At the r2SCAN+rVV10 level, GdHCl2 (space group P2_1/m) shows a density of 4.60 g/cm³, an energy above competing phases of 106 meV/atom and a cohesive energy of 4.29 eV/atom. At the a Pourbaix diagram (r2SCAN, with tabulated energies of ions and oxides) level, LaPd2Pt3 (space group P6/mmm) (pH: 7) shows a driving force to decompose in water at pH 7 and 0 V of 0.29 eV per atom, a share of its atoms other than O and H that dissolve or leave as gas at pH 7 and 0 V of 17 % and a volume of the solids with oxygen that it turns into at pH 7 and 0 V, over its own of 0.0. According to r²SCAN, a (11-24)-oriented surface of strontium gold arsenide SrAuAs (space group P6_3/mmc) has a surface energy of 0.70 J/m2. At the a calculation of the electrons' pair interaction (RPA screening on LDA's bands, with Morel-Anderson retardation) level, the Ni-Cu compound Ni3Cu7 (space group C2/m) shows a Coulomb repulsion μ* for phonons of 25 meV of 0.07. According to r2SCAN+rVV10, a (021)-oriented surface of actinium aluminum selenide Ac3AlSe6 (space group Cmc2_1) has a surface energy of 0.63 J/m2. At the r2SCAN+rVV10 level, Tb4P3S (space group I4/mmm) (remark: 4f moments left out) shows a net moment of 0.00 μB/atom. According to r²SCAN, a (102)-oriented surface of Mn-Fe-Al compound MnFeAl (space group P4/nmm) has a work function of 4.29 eV. According to HSEsol, K4CS4 (space group P-43m) (no spin) has a theoretical least direct gap of 2.71 eV and a density of 2.10 g/cm³. According to r²SCAN, TaNiGe (space group Pnma) has a volume of 14.0 Å³/atom. According to r²SCAN, the (10-10) surface of AuInO2 (space group P63/mmc) has an ionization energy of 5.38 eV. At the r²SCAN level, the C(i) defect in Sc-Pd-Cu compound ScPd15Cu4 (space group P4/mmm) shows a binding energy of one added C atom of -0.79 eV, a volume that one added C atom takes up of 10.3 Å³ and a change of the cell's net moment with one C atom added of 0.00 μB. According to r²SCAN, cattierite (CoS2) has a largest atomic moment of 1.05 μB, a magnetisation of 0.28 T, a size of the spin polarisation at Fermi level of 100 % and a lead of parallel spins over the best other order of 69 meV per magnetic atom. As measured, it has an ordered moment of 0.85 μB (for Co, neutron diffraction) and a saturation moment per atom of 0.28 μB (bulk, printed per Co atom). According to r2SCAN+rVV10, a (13-3)-oriented surface of copper gallium telluride Cu2GaTe3 (space group Cc) has a surface energy of 0.56 J/m2. According to r²SCAN, CuPdAsSe2 (space group P2_1/c) has a net moment of 0.00 μB/atom. At the r2SCAN+rVV10 level, Cd2PCl2 (space group P2_1/c) shows a theoretical band gap of 1.84 eV. At the HSE06 level, NbSeBr3 (space group P2/c) shows a theoretical least direct gap of 1.82 eV and a theoretical band gap with spin-orbit coupling of 1.68 eV. At the r²SCAN level, Ho2ScSiSe2 (space group Immm) shows a volume of 22.9 Å³/atom. At the HSE06+D3 level, double perovskite Ca3TeO6 shows a volume of 12.6 Å³/atom. At the an optimally tuned hybrid (PBE-based) level, Ca2(O2)F2 (space group C2/m) shows a theoretical excess of the least direct gap over the band gap, by the optimally tuned hybrid of 0.53 eV, a tuned share of exact exchange at short range of 39.4 % and a spread of the Wannier function that it's tuned on of 1.81 Å². According to HSE06, the praseodymium palladium oxide Pr2Pd2O7 (space group Fd-3m) (remark: 4f levels left out) has a theoretical least direct gap of 2.62 eV and a theoretical band gap with spin-orbit coupling of 2.12 eV. According to vdW-DF-cx, CdI2-type RhTe2 has a density of 8.40 g/cm³, an energy above competing phases of 28 meV/atom and a states at Fermi level of 0.54 per eV per atom. In the lab, RhTe2 (P-3m1) shows a density of 8.26 g/cm³ (X-ray density). At the r2SCAN+rVV10 level, fluorite-type CoSi2 (space group Fm-3m) shows a shear modulus of 81 GPa and a Young's modulus of 214 GPa. Experimentally, it has a Young's modulus of 160 GPa. According to r2SCAN+U+rVV10, the tungsten oxide W17O47 (space group P2/m) has a volume of 13.5 Å³/atom. As measured, it has a volume of 13.41 Å³/atom (diffraction). At the r2SCAN+U level, Y16Mo15O44(AsO4) (space group P-1) shows a volume of 12.4 Å³/atom. At the r²SCAN level, the vanadium iron arsenide VFeAs2 (space group P2_1/m) shows a volume of 15.2 Å³/atom. At the r²SCAN level, the Mg-Au-Al compound Mg2Au5Al (space group Pbam) shows a shear modulus of 29 GPa and a Young's modulus of 80 GPa. According to r²SCAN, Gd2MgPtO6 (space group P21/c) has a volume of 11.8 Å³/atom. According to r²SCAN, TiFe14Al (space group Cmmm) (remark: 40% if the elements aren't told apart) has a share of the equilibrium shape on its main form of face of 24 %. According to r²SCAN, a (001)-oriented surface of molybdenum nitride Mo4N3 (space group I4/mmm) (remark: perhaps lowered by a distortion) has a surface energy of 1.21 J/m2. According to RPA, on RPBE's structures, the Zr2InN MAX phase (0001) surface (sites: 1) has an adsorption energy of H in the RPA of -1.39 eV. At the r²SCAN level, the ErZnAsO (102) surface (space group P4/nmm) shows a surface energy of 0.76 J/m2. According to r2SCAN+rVV10, the scandium palladium aluminum germanide Sc3PdAl3Ge2 (space group P-62m) has an energy of formation of -0.86 eV/atom.